DFT results

Task: estimate the r2SCAN result for the (001) CoPd₂ surface (Immm) (d_slab = 4.0 Å).
Answer: electronic density of states near the Fermi level (within about 0.2 eV) 0.734 states/eV per atom, DOS spin polarization near E_F -57.42 % and maximum site-projected spin moment 2.319 μB

Task: estimate the MS0 result for a two-dimensional crystal of W₄MoS₆Te₄ (Cm) (layer number N = 1) (remark: doubtful).
Answer: conduction band minimum below the vacuum level 3.52 eV

Task: estimate the PBEsol+DMFT result for the (110) Hf₃Mn₂Ag surface (P4/mmm) (d_slab = 6.6 Å).
Answer: largest paramagnetic-state d-shell local moment at long times 1.420 μB, highest instantaneous on-site magnetic moment of the d electrons 2.353 μB and quasiparticle mass enhancement factor m*/m_b 1.977

Q: What does PBEsol give for the (101) Mn₃Co₇ surface (P4/mmm) (d_slab = 7.2 Å) (remark: not the ground state; doubtful)?
A: The mean nearest-neighbour distance is 2.376 Å, the slab thickness between the outermost nuclei is 6.628 Å and the shortest interatomic distance is 2.321 Å.

Task: estimate the PET-OMat-S (machine-learned potential) result for a neutral Ga vacancy in ScGaN2 (C2/m) (32-atom cell, from the pure elements).
Answer: formation enthalpy 4.46 eV

Task: estimate the r2SCAN result for the (112̄0) BaNi₂Si surface (P6₃/mmc) (d_slab = 10.0 Å).
Answer: mean nearest-neighbour distance 2.503 Å, slab thickness between the outermost nuclei 9.359 Å and shortest interatomic distance 2.285 Å

Q: What does r2SCAN give for the (001) surface of TiAl (I41/amd) (13.1 Å film)?
A: The mean nearest-neighbour distance is 2.717 Å, the slab thickness between the outermost nuclei is 10.92 Å and the shortest interatomic distance is 2.716 Å.

Q: What does DD-RSH-CAM give for Ni substituting for Zn (site 1 of 2) in Mg3Cd2Zn2O7 (Cm) (1 in 6)?
A: The calculated HOMO-LUMO energy gap ΔE_HL is 3.739 eV, the net spin magnetization integrated over the cell is 2 μB and the maximum site-projected spin moment is 1.856 μB.

Task: estimate the r2SCAN result for H substituting for O in corundum-type Ti2O3 (R-3c) (16.7% H) (remark: doubtful: the average over energy may be far from the value at the Fermi level itself, and can even change the other way).
Answer: electronic density of states near the Fermi level (within about 0.4 eV) 0.504 states/eV per atom

Task: estimate the PBEsol result for the (010) double perovskite Sc₂MnNiO₆ surface (d_slab = 10.7 Å) (remark: not the ground state).
Answer: magnetic moment per atom 0.50 μB per atom

Task: estimate the GW (G₀W₀@r2SCAN) result for MgCd₂Hg₂Te₅ (Cm).
Answer: calculated largest gap near E_F 1.000 eV and calculated HOMO-LUMO energy gap ΔE_HL 1.000 eV

Q: What does r2SCAN+rVV10 give for the (101̄1) W₄Ni₉ surface (R3̄m) (d_slab = 7.9 Å) (remark: doubtful: it includes the strain energy of another functional's geometry)?
A: The surface formation energy is 3.17 J/m².

Task: estimate the r2SCAN+D3(BJ) result for a sheet of Nb2AgF12 (P-1) (1 layer).
Answer: calculated bandgap energy 0.00 eV

Task: estimate the r2SCAN+rVV10 result for a cadmium atom occupying a silver lattice site (Cd_Ag) in chalcopyrite silver aluminum selenide (I4̄2d) (1-in-10 replacement).
Answer: calculated largest gap near E_F 1.597 eV and calculated HOMO-LUMO energy gap ΔE_HL 0.000 eV
In the lab, undoped AgAlSe2 (I-42d) shows a band gap of 2.55 eV.

Q: What does r2SCAN give for a fluorine atom occupying an oxygen lattice site (F_O) (4-fold site) in Co₄B₆O₁₃ (I4̄3m) (1-in-26 replacement) (remark: not the ground state)?
A: The lattice parameter along the a axis is 7.507 Å, the average nearest-neighbor distance at the 4-coordinate dopant site is 2.109 Å and the per-atom volume change ΔV/V_0 is 1.659 %.

Task: estimate the SevenNet-l3i5 (machine-learned potential) result for the (112̄0) InGa₂AlO₆ surface (R3̄) (d_slab = 10.3 Å).
Answer: surface formation energy 1.05 J/m²

Q: What does r2SCAN+SOC give for the (101̄1) AlB2-type zirconium diboride surface (d_slab = 12.9 Å)?
A: The electronic density of states near the Fermi level (within about 0.2 eV) is 0.204 states/eV per atom.

Q: What does r2SCAN+SOC give for a neutral Nb vacancy (16-fold site) in NbCo (P63/mmc) (36-atom cell)?
A: The electronic density of states near the Fermi level (within about 0.4 eV) is 1.116 states/eV per atom.

Task: estimate the r2SCAN result for a selenium atom occupying an antimony lattice site (Se_Sb) in famatinite Cu₃SbS₄ (1-in-4 replacement).
Answer: ΔE_sub 1.74 eV

Q: What does r2SCAN give for the (001) surface of AuSn3Sb (P21/c) (17.8 Å film)?
A: The surface formation energy is 0.32 J/m².

Task: estimate the AM05 result for the (100) BaPt₂Zn₂ surface (I4/mmm) (d_slab = 8.6 Å).
Answer: calculated bandgap energy 0.00 eV

Q: What does HSE06 give for the (100) FePd₂Ni₆ surface (C2/m) (d_slab = 10.2 Å) (remark: doubtful: it includes the strain energy of another functional's geometry)?
A: The surface formation energy is 1.74 J/m².

Task: estimate the HSE06 result for a bismuth atom occupying a silicon lattice site (Bi_Si) in trimanganese silicide (Mn₃Si) (Fm3̄m) (doped with 25% bismuth) (remark: doubtful: the cells may be in different spin or electronic states, so their differences needn't come from the stated change).
Answer: electronic density of states near the Fermi level (within about 0.4 eV) 0.532 states/eV per atom, DOS spin polarization near E_F -64.15 %, net spin magnetization integrated over the cell 48.87 μB and maximum site-projected spin moment 4.343 μB

Task: estimate the HSE06 result for NaAgF2 (P63/mmc).
Answer: calculated largest gap near E_F 3.485 eV and calculated HOMO-LUMO energy gap ΔE_HL 3.485 eV